Calculated properties

* Sr₂MnFeO₆ (P6₃/mmc, no. 194), neutral O vacancy defect (VO): r²SCAN+U vacancy-induced Δμ_tot 1.31 μB
* Li₄OsO₆ (C2/m, no. 12): r²SCAN+rVV10 magnetic moment per atom 0.00 Bohr magnetons per atom
* Li2GeO3 (C2/m): r2SCAN E_form -2.13 eV atom⁻¹
* Cs₂PdPt₂S₄ (Fmmm, no. 69): r2SCAN theoretical density 6.02 g/cc, formation energy ΔEcp relative to the most competing phases -6 meV/atom, E_coh 4.08 eV atom⁻¹
* ThZrIr₂Sb₂ (Pmn2₁, no. 31): r²SCAN+D4 formation energy ΔEcp relative to the most competing phases 28 meV/atom
* Li₃Mg₂SbTe₂ (I4̄m2, no. 119): r2SCAN magnetic moment per atom 0.00 Bohr magnetons per atom
* Pt/P/3-layer GaP/Si(110) stack: our DFT code (LDA) Schottky barrier height for electrons 0.815 eV, midgap state density (log10) 13.32 per eV and cm², work of separation W_sep 2.05 J/m^2
* K3Cu8S6 (C2/m): r2SCAN volume per atom 18.3 Å^3/atom; vs observed: volume = 18.72 Å³/atom (diffraction)
* YbPt₂Si₂ (101) surface (I4/mmm, no. 139): r2SCAN surface energy per unit area 1.29 J/m^2
* 4H-SiC crystal grown in hydrogen (10^−1 bar, 1500 °C, anion share 0.1) with Al incorporated at 10^17.8 cm⁻³ and then heat-treated at 1200 °C: our DFT code (r²SCAN) (remark: hydrogen from H2 or its compound with the anion, whichever gives it the lower chemical potential; in holes, at the solubility limit) log10 of the doping limit per cubic centimeter 19.02
* As-doped WSe₂ (10^20.25 cm⁻³) grown at 600 °C with an anion share of 0: VASP (PBEsol with hybrid band edges) log10 p (cm^-3) 19.17, acceptor level EA 0.189 eV, supersaturation in energy terms 0.571 eV
* TlZnAsS3 (Cmce), (001) surface: r²SCAN+rVV10 E_vac − E_VBM (semilocal DFT) 4.91 eV, EA (semi-local DFT) 2.82 eV
* sodium hafnate (Na₂HfO₃) (C2/c, no. 15): r2SCAN theoretical density 6.17 g/cc, formation energy ΔEcp relative to the most competing phases -100 meV/atom, E_coh 5.69 eV atom⁻¹
* Na3TbCl6 (P-3c1): r²SCAN+rVV10 E_form -2.36 eV atom⁻¹
* CA6 (CaAl₁₂O₁₉) (P6₃/mmc, no. 194): r2SCAN volume per atom 9.1 Å^3/atom
* zinc thioaluminate (ZnAl₂S₄) (P2₁/m, no. 11), (001)-oriented surface: r²SCAN+rVV10 surface energy per unit area 0.13 J/m^2